Q: What does SevenNet-l3i5 (machine-learned potential) give for gallium bismuth selenide (GaBiSe$_{4}$) (Cmmm)?
A: The lowest zone-center optical phonon frequency (negative if imaginary) is -54.39 cm⁻¹.

Task: estimate the r2SCAN result for barium platinum tin germanide (BaPtSnGe$_{2}$) (I4mm).
Answer: enthalpy of formation -0.68 eV per atom

Task: estimate the MACE-MPA-0 (machine-learned potential) result for hafnium vanadium niobium nitride (Hf$_{2}$VNbN$_{4}$) (P3m1).
Answer: average volume per atom 10.8 Å³/atom

Q: What does HSE06 give for sodium thallium selenide (NaTlSe$_{2}$) (R3m)?
A: The calculated E$_{g}$ (direct) is 0.698 eV.

Q: What does r2SCAN give for 4H-ZnS (P63mc) (+4.5% shear strain between [1-100] and [11-20]) (remark: without LO-TO splitting)?
A: The highest optical phonon frequency at Γ is 341 cm⁻¹.
Experimentally, unstrained ZnS (F-43m) has a highest zone-centre phonon of 277 cm⁻¹ (Raman scattering at room temperature).

Q: What does HSE06 give for AlBNP (P3m1) (-1.5% biaxial strain in the (0001) plane)?
A: The calculated E$_{g}$ (direct) is 2.305 eV.

Task: estimate the r2SCAN result for D022 NbAl3 (I4/mmm).
Answer: enthalpy of formation -0.49 eV per atom

Task: estimate the PBEsol result for lithium strontium arsenide (LiSrAs) (P4/nmm) (remark: doubtful).
Answer: ⟨ε$_{∞}$⟩ 10.25, average lattice thermal conductivity at 300 K 5.127 W/(m·K), in-plane (⊥ c) lattice thermal conductivity at 300 K 5.817 W/(m·K), c-axis lattice thermal conductivity at 300 K 3.746 W/(m·K), isotropic average of the lattice thermal conductivity tensor at 300 K in the absence of isotopic disorder 5.287 W/(m·K) and long-wavelength index of refraction (isotropic average) 3.202

Q: What does PBEsol give for AlGa3SiO8 (Cm)?
A: The enthalpy of formation is -2.33 eV per atom.

Task: estimate the mBEEF result for NbVMn$_{2}$ intermetallic (Fm-3m) (on the lattice of NbVMo2) (remark: doubtful: the run may have ended in a false, metastable or unconverged electronic or spin state).
Answer: density of states within about 0.2 eV of the Fermi energy 2.061 states/eV per atom, average v$_{F}$ 2.074 10⁵ m/s, spin polarization near the Fermi level -25.38 % and largest local spin magnetic moment μ$_{spin}$ 3.347 μB

Q: What does HSEsol give for CMo$_{2}$ (P-3m1)?
A: The average volume per atom is 12.1 Å³/atom.

Q: What does r²SCAN-L give for LaTiPt$_{2}$Al intermetallic (I-4m2)?
A: The average volume per atom is 20.2 Å³/atom.

Task: estimate the r2SCAN result for YCu$_{3}$AgZn$_{2}$ intermetallic (Fmm2).
Answer: average volume per atom 15.4 Å³/atom

Q: What does LAK give for strontium iron platinum phosphide (SrFePtP$_{2}$) (I-4m2)?
A: The density of states within about 0.2 eV of the Fermi energy is 0.459 states/eV per atom.

Task: estimate the r2SCAN result for Zn$_{5}$S$_{4}$Te (P3m1) (-2% uniaxial strain along [1-100]).
Answer: calculated bandgap 0.52 eV

Q: What does r2SCAN give for beryllium zinc cadmium selenide (Be$_{2}$ZnCdSe$_{4}$) (I-4)?
A: The ⟨ε$_{∞}$⟩ is 6.075, the long-wavelength index of refraction (isotropic average) is 2.465 and the birefringence n$_{∥}$ − n$_{⊥}$ relative to the optic axis is -0.064.